Calculated properties

manganese(IV) oxide (MnO2) (P42nm), neutral missing Mn atom, supercell of 36 atoms, under oxygen-rich conditions by DFT (PBE) (remark: doubtful) -> energy of formation 2.92 eV
CoZn (P-6m2) by DFT-LDA -> mean density of states in a window of roughly ±0.2 eV centred on EF 1.088 states/eV per atom, average electron speed at the Fermi level 2.689 10⁵ m/s, spin polarization near the Fermi level -65.75 %, largest single-site spin moment (m_max) 1.367 μ_B
diiridium phosphide (Ir2P), film with its surfaces parallel to the (111) planes, thickness ~10 Å, Ru replacing the outermost Ir atoms by revPBE -> mean density of states in a window of roughly ±0.2 eV centred on EF 0.799 states/eV per atom
ZrPtSi (F-43m), neutral Li interstitial, 24-atom cell by DFT-LDA (remark: doubtful) -> net spin magnetisation per cell 0.002 μ_B, largest single-site spin moment (m_max) 0.000 μ_B
NaS4ScY2 (010) surface (C2/m), 7.7 Å thick by DFT (PBE) -> surface energy per unit area 0.92 J/m2
boron monophosphide (BP) (P3m1), C incorporated on the P sublattice (site 1 of 2), sublattice concentration 1/18 by DFT-LDA (remark: doubtful) -> net spin magnetisation per cell 0.258 μ_B, largest single-site spin moment (m_max) 0.006 μ_B
Pb6S3Se2Te (C2/m) by DFT-LDA -> calculated Eg^dir 0.179 eV
ordered TaSi0.5Ge0.5 (Pmm2), neutral missing Ge atom, relative to the pure elements, supercell of 32 atoms by r2SCAN meta-GGA -> energy of formation 2.13 eV
Hg2Na (10-10) surface (P6/mmm), 4.5 Å thick by PW91 (remark: doubtful) -> mean density of states in a window of roughly ±0.2 eV centred on EF 0.300 states/eV per atom
Al2AsInP2 (Imm2), neutral missing As atom, supercell of 30 atoms by DFT (PBEsol) (remark: doubtful: the moment doesn't fit the electron count, so bands are partly filled on this k-mesh) -> net spin magnetisation per cell 0.556 μ_B, largest single-site spin moment (m_max) 0.034 μ_B
YAl2N3 (Cmc21), (110) surface, 10.0 Å film by MACE-MPA-0 (machine-learned potential) -> surface energy per unit area 1.46 J/m2
PdNi (R-3m), (10-10) surface, 5.3 Å film by DFT-LDA -> average nearest-neighbor distance ⟨dNN⟩ 2.451 Å, slab thickness between the outermost nuclei 4.562 Å, shortest nearest-neighbor distance 2.362 Å
C2Ge7Mg7N12 (P-1), small pair separation by DFT (PBE) (remark: doubtful) -> calculated maximum gap around the Fermi energy 1.125 eV
Al4GeO8 (001) surface (C2/m), 22.8 Å thick by DFT (PBE) -> calculated bandgap energy 1.95 eV
3R-moly disulfide, two-dimensional structure, 2L by HSE06@PBE (remark: doubtful) -> E_vac − E_VBM 5.61 eV [expt.: MoS2 (2H monolayer, P63/mmc): ionisation energy = 6.02 eV (monolayer, UPS)]
In3P2Sb (P3m1), Ge incorporated on the Sb sublattice, sublattice concentration 1/4 by DFT-LDA (remark: doubtful: the moment doesn't fit the electron count, so bands are partly filled on this k-mesh) -> net spin magnetisation per cell 0.648 μ_B, largest single-site spin moment (m_max) 0.154 μ_B
elemental silicon (Si), (111) surface plane, hydrogen-terminated film, 9.5 Å thick by HSE06 hybrid DFT -> calculated bandgap energy 1.81 eV [expt.: bulk Si (diamond cubic, Fd-3m): band gap = 1.12 eV (300 K, absorptance spectroscopy with Tauc analysis)]
ordered GaSe0.5S0.5 (P-3m1), neutral Ga on the Se site, relative to the pure elements, supercell of 32 atoms by PBE+D3(BJ) -> energy of formation 2.93 eV
CaGe2Zn2 (100) surface (P4/nmm), 4.2 Å thick by DFT (PBEsol) -> surface energy per unit area 0.83 J/m2
chromic bromide (CrBr3) (R-3) by DFT-LDA -> atomic volume 24.0 Å^3/atom [expt.: volume = 25.74 Å³/atom (diffraction)]
ordered CdS0.8Te0.2 (I-4m2) by DFT (PBEsol) -> atomic volume 26.4 Å^3/atom
paraelectric lithium metaniobate by DFT (PBE) -> unit cell dimension a 5.222 Å, cell length c 13.78 Å, theoretical density 4.525 g cm⁻³, average nearest-neighbor distance ⟨dNN⟩ 1.989 Å, average distance between Nb and its 6 nearest neighbours 1.995 Å [expt.: a = 5.138, c = 13.499 Å (diffraction); LiNbO3 (R3c): density = 4.7 g/cm³ (single crystal, Li-deficient)]
BiBr4O4Sb3, Si incorporated on the Sb sublattice (site 2 of 2) in a sheet, sublattice concentration 1/6 by DFT-LDA (remark: doubtful) -> vacuum work function 4.71 eV
L12 LaPd3 (Pm-3m) by optB88-vdW -> average electron speed at the Fermi level 7.339 10⁵ m/s
MgO3Zn2 (010) surface (Imm2), 19.4 Å thick by DFT (PBE) -> calculated bandgap energy 1.51 eV [expt.: MgO3Zn2 (alloy, P63mc): band gap = 3.99 eV (film, optical transmission)]
HfO4W (P21) by PET-MAD-S 1.6 (machine-learned potential) -> lowest zone-center optical phonon frequency (negative if imaginary) 114.4 cm-1
AlBN2 (11-20) surface (R3m), 7.2 Å thick by HSE06@PBE -> calculated bandgap energy 3.38 eV
wurtzite lithium chloride (11-20) surface, 9.8 Å thick by DFT (PBE) -> E_vac − E_CBM 1.69 eV
Br5CdClCs2Pb (P4/mmm) by DFT (PBE) -> CBM effective mass 0.32 mₑ
Ge3PbSi2 (Cm) by PET-OMat-S (machine-learned potential) -> atomic volume 25.0 Å^3/atom
B11 AgZr by EAM (force field) (remark: doubtful: it relaxed to a cell whose proportions differ from the given one's by over 8%) -> atomic volume 20.4 Å^3/atom [expt.: volume = 19.85 Å³/atom (diffraction)]
B2 RuSi, neutral C interstitial, supercell of 32 atoms, under ruthenium-rich conditions by DFT (PBEsol) -> energy of formation 3.77 eV